DFT results

When BaSe2 (C2/c) is measured, the volume is 33.10 Å³/atom (diffraction). Within MACE-MPA-0+D3(BJ) (machine-learned potential), BaSe₂ (space group C2/c, No. 15) is found to have a volume per atom of 32.7 A^3/atom. Experimentally, CaCN2 (R-3m) has a formation enthalpy of -84 kcal/mol, or -0.911 eV/atom (298 K). Within GGA-PBE, CaCN₂ (space group R3̄m, No. 166) is found to have a formation energy of -0.93 eV atom⁻¹. Within LAK, Ta substituting for Ti in rutile TiO2 (space group P42/mnm) (under -1% of biaxial strain in the (001) plane, 25% Ta) is found to have a net spin magnetisation per cell of 1 μ_B and a largest local spin magnetic moment μ_spin of 0.363 μ_B. Within PBE+D3(BJ), GeBi2I2 (space group R-3m) (remark: doubtful) is found to have an electronic density of states near the Fermi level (within about 0.2 eV) of 0.035 states/eV per atom.